In2ZrBr6 (space group #128) was studied in HSE06 hybrid DFT, where its computed least direct gap equals 3.05 eV.
Within HSE06 hybrid DFT, CsIF (space group #139) is found to have a computed least direct gap of 2.98 eV.
Within HSE06 hybrid DFT, Rb2KFeF6 (space group C2/m) is found to have a computed least direct gap of 6.43 eV and a density of 3.53 g/cm³.
Experimentally, BaSnS2 (monoclinic, P21/c) has a band gap of 2.4 eV. BaSnS2 (space group #15) was studied in HSE06 hybrid DFT, where its computed least direct gap equals 1.78 eV.
Experimentally, YbF2 (Fm-3m) has a density of 7.985 g/cm³ (293 K). Within r2SCANh, fluorite-type ytterbium difluoride (spin-restricted) is found to have a computed least direct gap of 0.73 eV and a density of 8.20 g/cm³.
Experimentally, Cs2Cd3Te4 (Ibam) has a band gap of 2.45 eV (single crystal, direct, undoped). Within HSE06 hybrid DFT, Cs2Cd3Te4 (space group #72) is found to have a computed least direct gap of 2.45 eV.
ScAl3N4 (space group Pmn21) was studied in HSE06 hybrid DFT, where its computed least direct gap equals 5.05 eV.
K4Cd2SnAs4 (space group #121) was studied in HSE06 hybrid DFT, where its computed least direct gap equals 1.28 eV.
Within HSE06 hybrid DFT, LuAgTe2 (space group P-3m1) is found to have a computed least direct gap of 2.04 eV.
Na3MoO3N (space group Pmn21) was studied in r2SCAN meta-GGA, where its computed least direct gap equals 4.21 eV.
Within HSE06 hybrid DFT, CsKSe (space group #129) is found to have a computed least direct gap of 2.84 eV, a density of 3.17 g/cm³ and an energy above competing phases of 21 meV/atom.
Within r2SCANh, Cd3BeS4 (space group #6) is found to have a computed least direct gap of 2.61 eV, a density of 4.45 g/cm³ and an energy above competing phases of 74 meV/atom.
AlH8PO8 (space group #120) was studied in HSE06 hybrid DFT, where its computed least direct gap equals 7.22 eV.
Zn2Pt3O8 (space group #166) was studied in GGA-PBE, where its computed least direct gap equals 0.50 eV.
Within HSEsol, Cs2MgBr4 (space group P21/m) is found to have a computed least direct gap of 5.19 eV, a density of 3.62 g/cm³ and an energy above competing phases of 28 meV/atom.
Within r2SCAN meta-GGA, Sr2CaSnSe4 (space group #8) is found to have a computed least direct gap of 0.90 eV.
ordered Na0.5Li0.5BF4 (space group #118) was studied in r2SCAN0, where its computed least direct gap equals 11.76 eV, its density equals 2.27 g/cm³ and its energy above competing phases equals 11 meV/atom.
La3BiSe3 (space group #221) was studied in HSE06 hybrid DFT, where its computed least direct gap equals 0.85 eV.
Within r2SCAN+U, Li2CrCl4 (space group #74) is found to have a computed least direct gap of 1.05 eV.
In the lab, Bi2ZnO6 (P42/mnm) shows an optical gap of 1.53 eV (diffuse reflectance). Within HSE06 hybrid DFT, Bi2ZnO6 (space group #162) is found to have a computed least direct gap of 1.18 eV.
Within r2SCAN+rVV10, KCu2TaSe4 (space group Ama2) is found to have a computed least direct gap of 1.86 eV.
Within HSE06 hybrid DFT, K2HfS3 (space group #193) is found to have a computed least direct gap of 2.15 eV.
calcium metaborate (space group #41) was studied in HSE06 hybrid DFT, where its computed least direct gap equals 7.30 eV.
Mg2In2Se5 (space group #164) was studied in HSE06 hybrid DFT, where its computed least direct gap equals 1.45 eV.
Within r2SCAN meta-GGA, Rb2KAlF6 (space group #225) is found to have a computed least direct gap of 7.62 eV.
Within HSE06 hybrid DFT, BiBr3 (space group P63/mmc) is found to have a computed least direct gap of 3.83 eV.
Measurements on LiInS2 (Pna21) find a density of 3.44 g/cm³ (single crystal, annealed, rose-coloured). Measurements on LiInS2 (orthorhombic wurtzite-type (beta-NaFeO2 type), Pna21) find a band gap of 3.57 eV (single crystal, 300 K, optical absorption edge). Within HSE06 hybrid DFT, chalcopyrite lithium indium disulfide is found to have a computed least direct gap of 3.30 eV, a density of 3.38 g/cm³ and an energy above competing phases of -98 meV/atom.
Within HSE06 hybrid DFT, BaLuAuSe3 (space group #63) is found to have a computed least direct gap of 2.19 eV.
In the lab, NaF (Fm-3m) shows a band gap of 11.0 eV. sodium fluoride (space group #140) was studied in GGA-PBE, where its computed least direct gap equals 5.31 eV.
BiAsI4Cl2 (space group #2) was studied in r2SCAN+D4, where its computed least direct gap equals 2.45 eV.
half-Heusler LiMgSb (space group F-43m) was studied in HSEsol, where its computed least direct gap equals 2.51 eV, its density equals 3.56 g/cm³ and its energy above competing phases equals -81 meV/atom.
Within r2SCAN+rVV10, Rb3GdF6 (space group #14) is found to have a computed least direct gap of 6.15 eV.